First-principles data

At the GGA-PBE level, S_N in δ′-NbN (No. 194) (substitution level 1/18) shows a lattice constant a of 3.007 Å, a lattice constant c of 5.622 Å, a mean distance from the doped site to its 6 nearest neighbours of 2.356 Å and a change in volume per atom of 2.707 %.

At the WC level, the (110) surface of MnZn (Pm-3m) (4.2 Å film) (remark: not the ground state; doubtful: it includes the strain energy of another functional's geometry) shows a surface energy of 1.79 J/m2.

At the LDA level, a (10-10)-oriented HfTi2N3 surface (No. 164) (5.3 Å thin film) shows a work function of 3.92 eV.

At the RPBE level, Ir2RhCo9 (No. 189) shows a density of states within about 0.4 eV of the Fermi level of 1.100 states/eV per atom, a spin polarisation near the Fermi level of -31.24 % and a largest spin moment on one atom of 1.816 μB.

At the GGA-PBE level, neutral O_i in Ge2Si (No. 6) (24-atom host supercell, Si-rich regime) (remark: doubtful) shows a formation energy of -2.71 eV.

According to r²SCAN, neutral Fe_Cu in CuFeMn2O6 (No. 146) (supercell of 40 atoms) (remark: doubtful: the moment doesn't fit the electron count, so bands are partly filled on this k-mesh) has a net spin moment of the cell of 10.16 μB and a largest spin moment on one atom of 3.662 μB.

At the GGA-PBE level, a (11-20)-oriented MgZnO2 surface (No. 160) (9.8 Å thin film) shows an ionization energy of 5.55 eV.

According to GGA-PBEsol, neutral V_Mg in Cd2MgS3 (No. 156) (24-atom cell, μ_i = μ_i(pure element)) has a formation energy of 5.76 eV.

At the GGA-PBE level, neutral Al_In (site 1 of 2) in In2Ga3AlSb6 (No. 156) (supercell of 36 atoms) shows a theoretical gap between filled and empty levels of 0.000 eV.

According to GGA-PBEsol, neutral V_Ag (site 1 of 7) in AuAg7 (No. 25) (32-atom host supercell, Ag-rich regime) has a formation energy of 0.85 eV.

At the r²SCAN level, TcNi (No. 123) shows a density of states within about 0.4 eV of the Fermi level of 1.123 states/eV per atom.

At the HSE06@PBE level, Bi2Te2Se (No. 160) shows a theoretical widest gap near the Fermi level of 0.802 eV and a theoretical gap between filled and empty levels of 0.802 eV. As measured, Bi2Te2Se (R-3m) has a band gap of 0.3 eV.

At the PET-MAD-S 1.6 (machine-learned potential) level, neutral V_Si (next to 1 Ge and 3 Si) in GeSi3 (No. 38) (Si-rich chemical potentials, 32 atoms per supercell, biaxial ε_∥ = +0.75% in (11-20)) shows a formation energy of 2.95 eV.

At the SCAN level, NbS2Br2 (C2/m) shows a theoretical band gap of 1.58 eV.

According to HSE06@PBE, neutral F_i in Zr3Si3N8 (No. 146) (supercell of 28 atoms) has a theoretical gap between filled and empty levels of 2.099 eV, a net spin moment of the cell of 1 μB and a largest spin moment on one atom of 0.198 μB.

According to HSE06@PBE, neutral Bi_Sb in a sheet of BiSbTe3 (supercell of 20 atoms) has an ionization energy of 5.30 eV.

At the GGA-PBE level, Ta2VC3 (I4/mmm) shows a volume of 10.6 Å³/atom.

According to rev-vdW-DF2, a nanosheet of GeSb2Se2Te2 (No. 160) (layer count 2) (remark: doubtful) has an electron affinity of 5.23 eV.

At the GGA-PBE level, the (10-10) surface of Hf3CN2 (P-3m1) (11.2 Å film) shows a density of states within about 0.2 eV of the Fermi level of 0.258 states/eV per atom.

According to GGA-PBEsol, Co_Cu (site 3 of 3) in eta2-AlCu (substitution level 1/15) has a lattice constant a of 11.91 Å, a lattice constant b of 4.049 Å, a lattice constant c of 6.802 Å, a mean distance from the doped site to its 11 nearest neighbours of 2.532 Å and a change in volume per atom of -0.661 %.

According to GGA-PBE, HgZn4Se4Te (No. 44) (remark: without LO-TO splitting) has a highest zone-center phonon frequency of 213 cm-1.

At the PBE+D3(BJ) level, a sheet of Sb2Te3 (R-3m) (1 layer) shows an electron affinity of 4.13 eV.

At the LDA level, a (11-20)-oriented ilmenite-type ZnGeO3 surface (5.0 Å thin film) shows a theoretical band gap of 1.89 eV.

At the LDA level, a nanosheet of alpha-SnSe (layer count 4) shows an electron affinity of 4.01 eV. As measured, SnSe (orthorhombic (GeS-type, Pnma)) has an electron affinity of 4.03 eV ((100) face, photoemission plus optical absorption).

At the GGA-PBE level, PtPdCo2Si4 (Pm) shows a density of states within about 0.4 eV of the Fermi level of 0.286 states/eV per atom.

At the GGA-PBE level, a (110)-oriented c-BN surface (16.6 Å thin film) shows an electron affinity of 4.17 eV. Measurements on BN (cubic, F-43m) find an electron affinity of -0.3 eV.

According to PET-MAD-S 1.6 (machine-learned potential), CsRb3Ba4I12 (No. 6) has a volume of 48.0 Å³/atom.

At the GGA-PBE level, a (11-20)-oriented ScAlO3 surface (No. 161) (10.2 Å thin film) shows an ionization energy of 6.68 eV.

At the GGA-PBEsol level, In2Al2AsP2Sb (No. 6) shows a bulk modulus of 64 GPa.

According to GGA-PBEsol, a (11-20)-oriented InAl4Sb5 surface (No. 160) (8.8 Å thin film) has an electron affinity of 4.17 eV.

According to LDA, neutral V_Fe in Zr2Fe (No. 140) (supercell of 24 atoms) has a density of states within about 0.4 eV of the Fermi level of 1.181 states/eV per atom.

According to MACE-MPA-0 (machine-learned potential), In (I4/mmm) (remark: doubtful: it relaxed to a cell whose proportions differ from the given one's by over 8%) has a volume of 27.2 Å³/atom. When it is measured, the volume is 25.49 Å³/atom (diffraction).